Task: estimate the GGA-PBE result for tetragonal RuNiAl₃ (I4mm) (-1% biaxial strain in the (110) plane).
Answer: lattice parameter a 3.080 Å, c-axis length 13.91 Å, density 6.058 g/cm³, average nearest-neighbor distance 2.510 Å, shortest Ru nearest-neighbour distance 2.507 Å and longest Ru bond length in the first coordination shell 3.080 Å

Task: estimate the GGA-PBE result for orthorhombic Sc₃CoC₄ (Immm) (+2% biaxial strain in the (001) plane, other dimensions held).
Answer: average nearest-neighbor distance 1.885 Å, shortest Co nearest-neighbour distance 2.092 Å and longest Co bond length in the first coordination shell 2.092 Å

Task: estimate the GFN1-xTB (tight binding) result for tetragonal IrNi₃Si₈ (P4/mmm).
Answer: mean atomic volume 15 Å3/atom

Q: What does r2SCAN+SOC give for BiInAsSb (R3m) (on the lattice of BiAlAsSb) (remark: doubtful)?
A: The average vF is 10.17 10⁵ m/s.

Q: What does revTPSS give for Ru3Ir (Pmm2) (+4.5% biaxial strain in the (001) plane) (remark: doubtful)?
A: The average vF is 4.835 10⁵ m/s.

Q: What does PBE+D3(BJ) give for 1T-niobium(IV) selenide (-0.5% biaxial strain in the (0001) plane) (remark: without LO-TO splitting)?
A: The top zone-centre optical mode is 313 cm⁻¹.

Q: What does r²SCAN give for cubic Ni₂CuSn (F4̄3m) (at 4.5 GPa)?
A: The lattice parameter a is 5.882 Å, the density is 9.778 g/cm³, the average nearest-neighbor distance is 2.547 Å, the shortest Ni nearest-neighbour distance is 2.547 Å, the longest Ni bond length in the first coordination shell is 2.547 Å and the volume change is -2.531 %.

Q: What does GGA-PBEsol give for orthorhombic ordered Ga₀.₅Al₀.₅N (Pmc2₁) (-3% uniaxial strain along [010], other dimensions held)?
A: The frequency of the lowest Γ-point optical mode (negative values denote imaginary frequencies) is 142.0 cm⁻¹, the mean clamped-ion dielectric constant is 5.094 and the direction-averaged n(0) is 2.257.
In the lab, Ga0.5Al0.5N (alloy, P63mc) shows an electronic permittivity of 4.4 (film, in the basal plane, infrared ellipsometry).

Task: estimate the DFT-LDA result for orthorhombic PbSi₄CGe₄ (Imm2) (+2% biaxial strain in the (001) plane).
Answer: mean atomic volume 20 Å3/atom

Task: estimate the PW91 result for monoclinic ordered K₀.₅Na₀.₅Pt₂Se₁.₅S₁.₅ (Cm).
Answer: theoretical electronic band gap 1.0 eV

Q: What does CHGNet 0.3.0+D3(BJ) (machine-learned potential) give for aluminium nitride (AlN) (-1.6% biaxial strain in the (10-10) plane)?
A: The ΔE vs. the undeformed cell is 4.232 meV atom⁻¹ and the mean in-plane stress σ∥ (positive = tensile) is -4.159 GPa.

Task: estimate the rSCAN result for hexagonal ordered Zr₀.₅Ti₀.₅N (P6̄m2) (remark: doubtful: it includes the strain energy of another functional's geometry).
Answer: ΔHf -1.9 eV/atom